Computed values

## AgO₃Ta in #167
MACE-MPA-0 (machine-learned potential) results
volume: 12.5 Å³ per atom
measured: AgO3Ta (R3c): volume = 12.10 Å³/atom (diffraction)

## CoMn in #187
SevenNet-l3i5 (machine-learned potential) results
formation energy: -0.07 eV per atom